First-principles data

compound & symmetry & case & theory & remark & result & measured \\
\hline
lithium hexafluoroplumbate(IV) (Li2PbF6) & P-31m & - & HSE & - & cell volume per atom 11.4 Å^3/atom & - \\
intermetallic CaSc2Pt3 & P4/mmm & - & optB88-vdW & - & density of states N(E) averaged over approximately EF ± 0.2 eV 0.551 states/eV per atom & - \\
intermetallic TiAgGa2 & P4/mmm & - & r²SCAN & - & heat of formation -0.29 eV/atom & - \\
YCo4Ga & F-43m & - & SevenNet-0 (machine-learned potential) & without LO-TO splitting & highest-frequency Γ mode without LO–TO splitting 296 cm⁻¹ & - \\
yttrium scandium indium nitride (YSc2In3N6) & P3m1 & - & PET-OMat-S (machine-learned potential) & - & cell volume per atom 12.8 Å^3/atom & - \\
In5PAs2Sb2 & C2/m & - & r²SCAN & - & calculated E_gap 0.00 eV & - \\
NbPtGa & F-43m & - & PBEsol+DMFT & - & calculated E_gap 0.51 eV & - \\
CaCuGeSi2 & I4mm & in the unit cell of CaPtGeSi2 & vdW-DF3-opt2 & - & density of states N(E) averaged over approximately EF ± 0.2 eV 0.225 states/eV per atom & - \\
Ga3BN2P2 & P-4m2 & - & PET-OMAD-S (machine-learned potential) & - & Voigt–Reuss–Hill shear modulus 77.46 GPa; modulus of elasticity (Hill average) 196.1 GPa; elastic stiffness c11 232.8 GPa; elastic stiffness c12 72.46 GPa; elastic stiffness c13 106.6 GPa; elastic stiffness c33 220.7 GPa & - \\
intermetallic PtAg2Cu3 & P-6m2 & - & RPA@r²SCAN & - & heat of formation 0.01 eV/atom & - \\
intermetallic Ti2CuAl9 & P-3m1 & - & GGA-PBEsol & - & wavenumber of the lowest-lying optical phonon at the Brillouin zone centre (negative if imaginary) 48.45 cm⁻¹; phonon-limited in-plane resistivity ρab at room temperature 15.18 μΩ·cm; c-axis ρe-ph at room temperature 32.43 μΩ·cm; λe-ph 0.414; electronic mean free path at room temperature 7.475 nm & - \\
Cd2Zn2Se3Te & C2 & - & r²SCAN & - & heat of formation -0.73 eV/atom & - \\
sodium tantalum bismuth oxide (Na2TaBiO6) & R3 & biaxially strained by +0.8% in the (10-10) plane & r²SCAN & without LO-TO splitting & highest-frequency Γ mode without LO–TO splitting 817 cm⁻¹ & - \\
HfNI & P4/nmm & on the lattice of ThNI & HSE06+D3(BJ) & without LO-TO splitting & highest-frequency Γ mode without LO–TO splitting 560 cm⁻¹ & - \\
lanthanum gallium oxide (La3GaO) & P4/mmm & - & LAK & - & density of states N(E) averaged over approximately EF ± 0.2 eV 0.950 states/eV per atom & - \\
scandium indium nitride (Sc4In3N7) & R3m & - & PET-OMat-S (machine-learned potential) & without LO-TO splitting & highest-frequency Γ mode without LO–TO splitting 610 cm⁻¹ & - \\
copper aluminum selenide (CuAlSe2) & R3m & - & r²SCAN+D3(BJ) & doubtful & κph(300 K) perpendicular to the c axis 5.000 W m-1 K-1; c-axis lattice thermal conductivity at room temperature 2.505 W m-1 K-1 & - \\
TlZrS2Cl & P21/m & - & HSE & - & average nearest-neighbor distance around Zr (CN = 6) 2.552 Å & - \\
Al5P4Sb & I-4 & biaxially strained by -1.5% in the (001) plane & r²SCAN & - & lattice strain Δd/d0 of the (001) planes 1.417 % & - \\
intermetallic TiZr2Ru & I4/mmm & - & r²SCAN & - & phonon-limited in-plane resistivity ρab at room temperature 31.91 μΩ·cm; c-axis ρe-ph at room temperature 61.59 μΩ·cm; λe-ph 0.595; electronic mean free path at room temperature 3.227 nm & - \\
P8Se3S & Cm & - & rVV10 & - & cell volume per atom 22.0 Å^3/atom & - \\
Ga6P3SbAs2 & Cm & - & DFT-LDA & doubtful: the gap is so narrow that the bands may be inverted & hole effective mass (harmonic mean over directions) 0.126 m_0 & - \\
intermetallic FeIr2Cd3 & P4/mmm & - & DFT-LDA & not the ground state & heat of formation 0.36 eV/atom & - \\
Na2Li2Ca4SbAsP2 & Pm & - & HSE & - & heat of formation -0.95 eV/atom & - \\
NbRh & P2/m & - & PET-OMat-S (machine-learned potential) & without LO-TO splitting & highest-frequency Γ mode without LO–TO splitting 203 cm⁻¹ & - \\
intermetallic TiMoCu & P4/nmm & biaxially strained by -1.5% in the (100) plane & GGA-PBEsol & - & electrical resistivity at 300 K 11.7 μΩ·cm & - \\
barium magnesium oxide (BaMgO2) & P4/nmm & P = 8 GPa & GGA-PBEsol & without LO-TO splitting & highest-frequency Γ mode without LO–TO splitting 611 cm⁻¹ & - \\
trigonal barium silicide & - & [0001] axis strained uniaxially by +2.4% & PET-OMat-S (machine-learned potential) & - & cell volume per atom 26.1 Å^3/atom & unstrained BaSi2 (P-3m1): volume 25.20 Å³/atom (diffraction) \\
vanadium tungsten molybdenum silicide (VW2MoSi8) & Cmmm & - & GGA-PBEsol & - & wavenumber of the lowest-lying optical phonon at the Brillouin zone centre (negative if imaginary) 153.3 cm⁻¹; λe-ph 0.182; electronic mean free path at room temperature 11.64 nm & - \\
calcium yttrium scandium telluride (Ca4YScTe6) & C2/m & - & r²SCAN & - & heat of formation -1.72 eV/atom & - \\
SbGeSi6 & R3 & - & vdW-DF & doubtful: it includes the strain energy of another functional's geometry & heat of formation 0.33 eV/atom & - \\
intermetallic Pd2Sn3 & P-3m1 & - & GGA-PBEsol & - & wavenumber of the lowest-lying optical phonon at the Brillouin zone centre (negative if imaginary) 53.78 cm⁻¹ & - \\